## K2B2VO6 (R-3m)
r2SCAN meta-GGA results
maximum site-projected spin moment: 1.040 μ_B

## Bi2Cr2Fe2O9 (P21/c)
r2SCAN meta-GGA results
maximum site-projected spin moment: 3.960 μ_B

## InCrO3 (Pna21), ↑↓↑↓ spin stacking of (001) planes
PBE+U results
maximum site-projected spin moment: 2.984 μ_B
observed: InCrO3 (Pnma): ordered moment = 2.5 μB (for Cr, 1.5 K, neutron powder diffraction)

## K2FeF5 (C2/m)
PBE+U results
maximum site-projected spin moment: 4.400 μ_B
observed: K2FeF5 (Pna21): ordered moment = 3 μB (for Fe, neutron diffraction)